Computed values

r²SCAN run on CdPb4Te5 (space group I4/mmm), +2% biaxial strain parallel to (001) finished: average volume per atom = 34.9 A^3/atom
PBEsol run on WVO4 (space group I41md) finished: average volume per atom = 10.4 A^3/atom
PBEsol run on MoIr2 (space group P6/mmm) finished: average volume per atom = 14.7 A^3/atom
PBEsol run on InCuNi2 (space group P4/mmm) finished: average volume per atom = 12.8 A^3/atom
vdW-DF3-opt2 run on sulphur dioxide (space group Aea2) finished: average volume per atom = 17.2 A^3/atom [experiment: volume = 18.45 Å³/atom (143 K, diffraction)]
r²SCAN+rVV10 run on ZrMo2Se4Te2 (space group Cm) finished: average volume per atom = 23.8 A^3/atom
rev-vdW-DF2 run on SnZr3Se2Te6 (space group P2/m) finished: average volume per atom = 29.7 A^3/atom
r²SCAN run on Ru3V (space group Pm-3m) finished: average volume per atom = 13.5 A^3/atom
HSE06 run on Al3Fe4Ge (space group P4/mmm) finished: average volume per atom = 11.6 A^3/atom
SevenNet-0 (machine-learned potential) run on Zn2CoY3 (space group P4/mmm), under 2 GPa finished: average volume per atom = 20.9 A^3/atom
PBEsol run on Pd2Si (space group P-62m), +1% biaxial strain in the (10-10) plane finished: average volume per atom = 14.0 A^3/atom [experiment: unstrained Pd2Si (P-62m): volume = 13.94 Å³/atom (diffraction)]
r²SCAN run on WRu5Al4 (space group P4/mmm), at 5 GPa finished: average volume per atom = 13.3 A^3/atom
MACE-MPA-0 (machine-learned potential) run on Y5NiTe4 (space group I4/m) finished: average volume per atom = 28.4 A^3/atom
SevenNet-0 (machine-learned potential) run on RbPH (space group P1) (remark: doubtful: it relaxed to a cell whose proportions differ from the given one's by over 8%) finished: average volume per atom = 30.1 A^3/atom
r²SCAN run on W2TaZrC4 (space group C2/m), under 3 GPa finished: average volume per atom = 11.1 A^3/atom
optPBE-vdW run on Ge3As2Sb (space group C2/m) finished: average volume per atom = 26.6 A^3/atom
PBEsol run on Al5Ni3PtCo (space group I4mm), -3% biaxial strain parallel to (001) finished: average volume per atom = 12.0 A^3/atom
PBEsol run on Be2SnCdTe4 (space group C2) finished: average volume per atom = 27.6 A^3/atom
r²SCAN+SOC run on calcium iridate (space group P6322), +0.5% biaxial strain parallel to (0001) finished: average volume per atom = 13.7 A^3/atom [experiment: unstrained CaIrO3 (Cmcm): volume = 11.31 Å³/atom (293 K, diffraction)]
r²SCAN run on CaCdTi4O8 (space group Amm2) finished: average volume per atom = 10.6 A^3/atom
PET-OMat-S (machine-learned potential) run on Nb2W3Ta2 (space group R-3m) finished: average volume per atom = 17.2 A^3/atom
PBEsol run on Pb7Nb10 (space group P-31m) finished: average volume per atom = 20.6 A^3/atom
PBEsol run on NbMnAl (space group P63/mmc), spins alternating (0001) planes finished: average volume per atom = 14.3 A^3/atom
r²SCAN run on In5Hf3 (space group Pmmm) finished: average volume per atom = 21.7 A^3/atom
r²SCAN run on B20 manganese monosilicide (space group P213), under 5 GPa (remark: doubtful) finished: average volume per atom = 11.6 A^3/atom [experiment: MnSi (P213) at ambient pressure: volume = 11.82 Å³/atom (diffraction)]
PET-MAD-S 1.6 (machine-learned potential) run on Cd3SbBr3 (space group Pm-3m), -1.2% biaxial strain parallel to (111) finished: average volume per atom = 27.9 A^3/atom
PET-OMAD-S+D3(BJ) (machine-learned potential) run on C14H24Pb2 (space group C2/m) finished: average volume per atom = 10.3 A^3/atom
r²SCAN+D3(BJ) run on InSbS3 (space group P3m1) finished: average volume per atom = 23.4 A^3/atom
r²SCAN run on NiRaCl6 (space group R-3m) finished: average volume per atom = 25.1 A^3/atom
PET-MAD-S 1.6 (machine-learned potential) run on Zr4HfN5 (space group I4/mmm) finished: average volume per atom = 12.1 A^3/atom
SOGGA11 run on Mo3Ta4 (space group C2/m), -0.5% biaxial strain parallel to (001) finished: average volume per atom = 17.0 A^3/atom
r²SCAN run on Ir3Ta4 (space group P6/mmm) finished: average volume per atom = 16.5 A^3/atom